First-principles data

With LDA, we obtain for Au8 Cr1 Zr1 in P4/m a density of states within about 0.2 eV of the Fermi energy of 0.416 states/eV per atom and a highest spin magnetic moment among all atomic sites of 3.380 Bohr magnetons.
Calculations on Hg2 Mg1 Sn1 Te4 in I-4 with PBEsol yield a lowest q = 0 optical phonon frequency ν_opt (minus sign if imaginary) of 17.83 cm⁻¹.
With LDA, we obtain for Li1 Ni2 in P-3m1 a density of states within about 0.4 eV of the Fermi energy of 1.331 states/eV per atom, a spin polarisation near the Fermi level of -34.96 % and a highest spin magnetic moment among all atomic sites of 0.352 Bohr magnetons.
With MACE-MPA-0 (machine-learned potential), we obtain for full-Heusler Co2FeSi (-3.6% uniaxial deformation along [001], cell otherwise fixed) an E_strained − E_unstrained of 13.83 meV per atom and a tension-positive uniaxial stress of -11.80 GPa.
Calculations on cubic inverse perovskite Sr3SiO with PBEsol yield a lowest q = 0 optical phonon frequency ν_opt (minus sign if imaginary) of 69.19 cm⁻¹.
Calculations on O9 Sn1 Sr3 Ti2 in P-3m1 (-2.4% strain applied along the [11-20] axis) with PBEsol (remark: without LO-TO splitting) yield a top zone-centre optical mode of 840 cm⁻¹.
With LDA, we obtain for Hg1 Nb1 Rh2 in I4/mmm a volume of 15.4 A^3/atom.
With r²SCAN0, we obtain for Pt1 Se6 Sn1 Ti1 in P312 (at a pressure of 1.5 GPa) a calculated minimum direct band gap of 1.776 eV.
Calculations on Sc2 Y1 in I4/mmm with PBEsol yield a volume of 25.9 A^3/atom.
With LDA, we obtain for ordered Mg0.25Hg0.5Zn0.25Te in I-42m a volume of 31.9 A^3/atom.
Calculations on NbTaMo4 in Cmmm (+3% shear strain between [100] and [001]) with r2SCAN (remark: without LO-TO splitting) yield a top zone-centre optical mode of 274 cm⁻¹.
Calculations on Cl2 Mn1 O2 Pb2 in I4/mmm with rVV10 (remark: without LO-TO splitting) yield a top zone-centre optical mode of 421 cm⁻¹.
With PBE0-1/3, we obtain for tungstenite (WS2) in P63/mmc (at a pressure of 6 GPa) a calculated band gap E_g of 2.15 eV. In the lab, WS2 (layered van der Waals crystal, P63/mmc) shows a band gap of 1.4 eV (300 K, ionic liquid-gated ambipolar transistor transfer curves).
With SevenNet-0 (machine-learned potential), we obtain for delta-WN (-1% isotropic strain within the (10-10) plane) an E_strained − E_unstrained of 3.847 meV per atom and a mean in-plane stress (negative in compression) of -5.936 GPa.
Calculations on In1 Li2 Pt1 in P4/mmm with PBEsol yield a θ_D^el of 255.9 K.
Calculations on ordered MgAl1.5In0.5Se4 in R-3m with AK13 yield an electron effective mass of 0.39 m_e.